Calculated properties

compound & space group & system & experiment & functional & remark & result \\
\hline
Ga4TeSe2S & Cm & -1.2% biaxial strain in the (001) plane & - & DFT (LDA) & - & volume per atom 22 Å³/atom \\
CoFe & Pm-3m & - & density = 8.2 g/cm³ (wairauite) & DFT-PBEsol & doubtful: the cells may differ in a second way, such as a distortion that only some of them made, so their differences needn't come from the stated change & crystal density 8.722 g cm⁻³; nearest-neighbor distance averaged over all atoms 2.421 Å \\
GaAl2P2As & P3m1 & - & - & revPBE & doubtful: it includes the strain energy of another functional's geometry & ΔH_f -0.5 eV per atom \\
tantalum titanium palladium silicide TaTiPd2Si4 & Pm & at p = 10 GPa & - & DFT-r2SCAN & - & volume per atom 14 Å³/atom \\
Li2AgAu & Fm-3m & - & - & PET-OMat-S (machine-learned potential) & - & volume per atom 16 Å³/atom \\
TiSi & Cmmm & +0.8% uniaxial strain along [001] & - & DFT (LDA) & - & min. optical phonon freq. at Γ (imag. as negative) 129.1 cm⁻¹ \\
lead(II) zirconate & Amm2 & (001) plane strained biaxially by -0.8% & - & DFT-PBEsol & - & direction-averaged hole mass m_h (harmonic mean) 0.565 mₑ; elastic strain energy 1.673 meV per atom; ⟨σ_∥⟩ (tension positive) -2.128 GPa \\
ZrTi3O8 & Cm & -3% biaxial strain in the (100) plane, other dimensions held & - & GFN1-xTB (tight binding) & doubtful & electron band mass 2.68 mₑ \\
η-Cu2In & P63/mmc & at 6 GPa & - & AM05 & - & electronic DOS in a window of about ±0.2 eV centered on the Fermi energy 0.171 states/eV per atom \\
MgPbGe2N4 & Cm & at p = 7.5 GPa & - & DFT-PBE & - & unit-cell parameter a 8.956 Å; lattice parameter b 5.556 Å; lattice constant c 5.163 Å; crystal density 6.727 g cm⁻³; nearest-neighbor distance averaged over all atoms 1.916 Å; shortest Pb–neighbor distance in the first coordination shell 2.270 Å \\
zirconium titanate & I41/amd & (100) plane strained biaxially by +1% & - & rigid-ion Morse (force field) & - & volume per atom 12 Å³/atom \\
rutile-type ruthenia & - & - & - & DFT-PBEsol & - & electronic DOS in a window of about ±0.2 eV centered on the Fermi energy 0.592 states/eV per atom \\
YScLa2O6 & P-3m1 & - & - & SevenNet-0 (machine-learned potential) & - & bulk modulus 107 GPa \\
Co3Ni4Cu & P3m1 & -2% biaxial strain in the (10-10) plane & - & DFT-PBEsol & - & electronic DOS in a window of about ±0.2 eV centered on the Fermi energy 1.112 states/eV per atom; spin polarization around the Fermi energy -70.98 %; maximum spin magnetic moment on a single atom 1.660 μB; elastic strain energy 11.14 meV per atom; ⟨σ_∥⟩ (tension positive) -8.628 GPa \\
LuTaO4 & P-4m2 & - & - & DFT-PBE & - & ΔH_f -3.1 eV per atom \\
TiNiTl & P-62m & - & - & SevenNet-0 (machine-learned potential) & doubtful: it relaxed to a cell whose proportions differ from the given one's by over 8% & ΔH_f 0.0 eV per atom \\
indium scandium zinc oxide InScZnO4 & R3m & +1.5% [1-100] uniaxial strain & - & DFT-PBEsol & - & volume per atom 13 Å³/atom \\
strontium titanium tin oxide Sr2TiSnO6 & I4/m & (001) plane strained biaxially by -2.4% & - & DFT-PBE & - & volume per atom 13 Å³/atom \\
magnesium zinc oxide Mg3Zn2O5 & R-3m & - & - & rigid-ion Morse (force field) & - & volume per atom 9 Å³/atom \\
Ba3B2As4 & P212121 & - & - & PET-OMat-S (machine-learned potential) & without LO-TO splitting & ω_max(Γ) 1007 cm⁻¹ \\
calcium carbonate & Ama2 & (001) plane strained biaxially by -1% & - & DFT-PBE & - & maximum first-shell bond length around calcium 2.430 Å; out-of-plane strain normal to (001) 1.082 % \\
strontium hafnium titanium oxide Sr2HfTiO6 & Fm-3m & - & - & PET-OMAD-S (machine-learned potential) & - & volume per atom 13 Å³/atom \\
CSiO4 & F-43m & - & - & DFT-PBEsol & - & min. optical phonon freq. at Γ (imag. as negative) -214.4 cm⁻¹; mean electronic dielectric constant ε_∞ 2.327; directionally averaged long-wavelength refractive index 1.526; optical anisotropy Δn (n_e − n_o) 0.000 \\
HfZrTi2O8 & Pmm2 & at 7.5 GPa & - & DFT-PBEsol & - & unit-cell parameter a 3.430 Å; lattice parameter b 3.460 Å; lattice constant c 10.07 Å; crystal density 6.856 g cm⁻³; nearest-neighbor distance averaged over all atoms 1.975 Å; shortest Hf–neighbor distance in the first coordination shell 2.005 Å \\
titanium(III) nitride & P63/mmc & +2% [11-20] uniaxial strain & unstrained TiN (phase not stated): band gap = 0 eV (metallic, no gap) & DFT-r2SCAN & - & calculated energy band gap 0.0 eV \\
Cu6InBi intermetallic & Pmm2 & - & - & AM05 & - & electronic DOS in a window of about ±0.2 eV centered on the Fermi energy 0.273 states/eV per atom \\
lead hafnium zirconium oxide Pb2HfZrO6 & Fm-3m & - & - & DFT-r2SCAN & - & min. optical phonon freq. at Γ (imag. as negative) -175.4 cm⁻¹ \\
AgNbO3 & P4/mbm & - & AgNbO3 (Pbcm): volume = 12.15 Å³/atom (292 K, diffraction) & MACE-MPA-0 (machine-learned potential) & - & volume per atom 13 Å³/atom \\
indium gallium aluminum phosphide InGa2Al3P6 & Cm & - & - & GFN1-xTB (tight binding) & - & bulk modulus 71 GPa \\
Ruddlesden-Popper Sr2ZrO4 & I4/mmm & -4.5% biaxial strain in the (001) plane, other dimensions held & - & BLYP & - & direction-averaged hole mass m_h (harmonic mean) 1.429 mₑ; elastic strain energy 63.73 meV per atom; ⟨σ_∥⟩ (tension positive) -15.82 GPa \\
CdFeOS & R3m & -0.5% [0001] uniaxial strain & - & optB88-vdW & - & average band velocity magnitude at E_F 1.801 10⁵ m/s; spin polarization around the Fermi energy -56.90 %; maximum spin magnetic moment on a single atom 3.328 μB \\
zinc metasilicate & Imm2 & (010) plane strained biaxially by +1% & - & DFT-PBEsol & - & calculated energy band gap 2.4 eV \\